DFT results

Q: What does DFT (r2SCAN) give for Ba2CrKO12Ru2SrTi in R3m, rhombohedral?
A: The cell volume per atom is 12.9 A^3/atom.

Task: estimate the DFT (r2SCAN) result for Ga5Ge3 in P6/mmm.
Answer: cell volume per atom 18.4 A^3/atom

Q: What does DFT (r2SCAN) give for GaAl2BN4 in Pmn21?
A: The cell volume per atom is 9.3 A^3/atom.

Q: What does r²SCAN+rVV10 give for La2PtO5 in C2/m?
A: The cell volume per atom is 15.3 A^3/atom.

Task: estimate the r²SCAN+rVV10 result for Lu3O4 in P-1.
Answer: cell volume per atom 14.7 A^3/atom

Task: estimate the r²SCANh result for CaO6Os2 in Pnma, orthorhombic.
Answer: cell volume per atom 11.8 A^3/atom

Task: estimate the r²SCAN+rVV10 result for Mo4Te3 in C2/m, monoclinic.
Answer: cell volume per atom 24.1 A^3/atom

Task: estimate the r²SCAN+rVV10 result for HfRu2Te6 in Pnma, orthorhombic.
Answer: cell volume per atom 24.6 A^3/atom

Q: What does DFT (r2SCAN) give for CoNi6 in P-6m2, hexagonal?
A: The cell volume per atom is 11.0 A^3/atom.

Q: What does DFT (r2SCAN) give for MoZn5 in Cmmm, orthorhombic?
A: The cell volume per atom is 14.0 A^3/atom.

Task: estimate the r²SCAN+rVV10 result for CuI6ORu2 in P2/m, monoclinic.
Answer: cell volume per atom 29.4 A^3/atom

Task: estimate the r²SCAN+rVV10 result for β-SnSe in Cmcm.
Answer: cell volume per atom 26.4 A^3/atom
Experiment gives SnSe (Fm-3m) a volume of 27.27 Å³/atom (diffraction).

Task: estimate the DFT (r2SCAN) result for LaMgNiN3 in P4mm.
Answer: cell volume per atom 17.4 A^3/atom

Q: What does DFT (r2SCAN) give for InPd3Si4 in P-1, triclinic?
A: The cell volume per atom is 17.2 A^3/atom.

Q: What does r²SCAN+rVV10 give for Ge2Sb5Sn2 in P-3m1, trigonal (spin polarisation off)?
A: The cell volume per atom is 28.1 A^3/atom.

Task: estimate the DFT (r2SCAN) result for PtTi2O6 in P-31m.
Answer: cell volume per atom 10.3 A^3/atom